Simulation summary

crystal  space group  method  result  measured
tetragonal Zn₂Mg₄As₂Te₃  I4̄m2  hybrid DFT (HSE06)  calculated direct band gap 1.07 eV  -
tetragonal GaZn₂AgS₄  I4̄2m  hybrid DFT (HSE06)  calculated direct band gap 2.65 eV; calculated E_g^SOC 2.65 eV; crystallographic density D_x 4.35 g/cm3; energy above the convex hull of competing phases 8 meV per atom  -
NaBa4B3N6  Im-3m  hybrid DFT (HSE06)  calculated direct band gap 3.71 eV  -
monoclinic ordered Ga₀.₂Al₀.₈P  P2₁  hybrid DFT (HSE06)  calculated direct band gap 2.91 eV  -
Li2MgZr2N4  R-3m  hybrid DFT (HSE06)  calculated direct band gap 3.25 eV; calculated E_g^SOC 2.38 eV  -
GdPaO4  Pmmn  hybrid DFT (HSE06)  calculated direct band gap 4.72 eV  -
BaAg2GeS4  I-42m  hybrid DFT (HSE06)  calculated direct band gap 2.17 eV  -
triclinic LiGeS₂  P1̄  hybrid DFT (HSE06)  calculated direct band gap 3.02 eV; calculated E_g^SOC 3.02 eV; crystallographic density D_x 2.76 g/cm3; energy above the convex hull of competing phases 37 meV per atom  -
cubic Mn₃Zn₂O₈  P4₃32  hybrid DFT (HSE06)  calculated direct band gap 3.61 eV; crystallographic density D_x 5.14 g/cm3; energy above the convex hull of competing phases 9 meV per atom  Mn3Zn2O8 (ordered spinel): density = 5.06 g/cm³ (X-ray density)
SiS2  Pn-3m  hybrid DFT (HSE06)  calculated direct band gap 4.05 eV; crystallographic density D_x 1.09 g/cm3; energy above the convex hull of competing phases 43 meV per atom  SiS2 (Ibam): density = 2 g/cm³
CuZnAl2GeAs3Se2  C222  DFT (r2SCAN)  calculated direct band gap 0.63 eV  -
rhombohedral PdZnF₆  R3̄  hybrid DFT (HSE06)  calculated direct band gap 3.92 eV; calculated E_g^SOC 3.93 eV  -
BaY2O4  Pmmn  hybrid DFT (HSE06)  calculated direct band gap 5.06 eV  -
V2O5  P4/n  hybrid DFT (HSE06)  calculated direct band gap 2.41 eV; crystallographic density D_x 3.09 g/cm3; energy above the convex hull of competing phases -39 meV per atom  V2O5 (Pmmn): smallest direct gap = 2.3 eV (powder, diffuse reflectance); V2O5 (rhombic, Pmmn): density = 3.357 g/cm³ (291 K)
orthorhombic LaGaO3  Pnma  hybrid DFT (HSE06)  calculated direct band gap 5.51 eV  band gap = 4.4 eV (orthorhombic perovskite)
Sr2Pb3O8  C2/m  hybrid DFT (HSE06)  calculated direct band gap 2.65 eV  -